Calculations on Cd2STe [P3m1] (+3% biaxial strain in the (0001) plane, other dimensions held) with B3LYP yield a computed smallest direct gap of 1.104 eV.
Calculations on 10H-zinc monosulfide with GLLB-SC yield a computed smallest direct gap of 3.758 eV. In experiments on ZnS (sphalerite, F-43m), the band gap is 3.7 eV (0 K).
With DFT-PBEsol, we obtain for ordered In0.5Al0.5Sb [R3m] (uniaxial [0001] strain of -3%) a computed smallest direct gap of 0.323 eV.
Calculations on ordered Mg0.5Cd0.5Se [R3m] with vdW-DF-C09 yield a computed smallest direct gap of 1.415 eV.
Calculations on SnZrCa2O6 [P4/mmm] with HSE06@PBE yield a computed smallest direct gap of 4.913 eV.
With DFT-PBEsol, we obtain for TaAgCs2S4 [Fddd] a computed smallest direct gap of 2.603 eV.
With PBE0@PBE, we obtain for cubic perovskite AlBiO3 (at p = 2.5 GPa) a computed smallest direct gap of 3.656 eV.
Calculations on ZrSe2 (zirconium(IV) selenide) [P42/nmc] with hybrid DFT (HSE06) yield a computed smallest direct gap of 1.253 eV. As measured, ZrSe2 (P-3m1) has a smallest direct gap of 1.61 eV.
Calculations on ordered AlSe0.25S0.75 [Pm] with PBEsol+D3(BJ) yield a computed smallest direct gap of 1.816 eV.
With HSE06@PBE, we obtain for matlockite-type PbFBr a computed smallest direct gap of 3.433 eV.
With DFT-PBEsol, we obtain for Al4PAs2Sb [R3m] a computed smallest direct gap of 0.751 eV.
Calculations on ordered Ge0.5Si0.5O2 [Cmmm] with DFT-PBE yield a computed smallest direct gap of 2.599 eV.
Calculations on PbBaPI [Pmm2] (keeping the BaPbAsI lattice) with hybrid DFT (HSE06) yield a computed smallest direct gap of 1.234 eV.
With PBE0@PBE, we obtain for a sheet of MgPbO2 a computed smallest direct gap of 5.068 eV.
With PBE0, we obtain for PtZrSi [F-43m] a computed smallest direct gap of 3.276 eV.
With hybrid DFT (HSE06), we obtain for cubic BAs [F-43m] a computed smallest direct gap of 4.147 eV. Experiment gives BAs (F-43m) a smallest direct gap of 4.12 eV (298 K, ellipsometry).
Calculations on Bi2Sb4Te9 [P-3m1] with DFT (LDA) yield a computed smallest direct gap of 0.169 eV.
Calculations on wurtzite GaP [P63mc] (at 2 GPa) with LAK yield a computed smallest direct gap of 2.173 eV. Measurements on GaP (P63mc) find a band gap of 2.19 eV (nanostructure, film, 10 K, photoluminescence excitation).
With hybrid DFT (HSE06), we obtain for SnSiO4 [Cmmm] a computed smallest direct gap of 4.015 eV.
With DFT-PBE, we obtain for Al6ZnSiN8 [Pm] ((010)-plane biaxial strain: -1.5%) a computed smallest direct gap of 3.892 eV.
Calculations on ordered AlAs0.5Sb0.5 [P-4m2] (ε = -3% along [100], all other strain components zero) with rVV10 yield a computed smallest direct gap of 0.501 eV.
Calculations on BC2N [Pmm2] (-2.25% biaxial strain in the (100) plane) with GW (G0W0 from PBE) yield a computed smallest direct gap of 3.340 eV.
Calculations on Bi2Cd2S4IBr [Cm] ((001)-plane biaxial strain: +3.6%) with GLLB-SC yield a computed smallest direct gap of 3.017 eV.
With DFT-PBE, we obtain for ordered Mg0.25Cd0.75Te [P3m1] (uniaxial [11-20] strain of +2%) a computed smallest direct gap of 0.874 eV.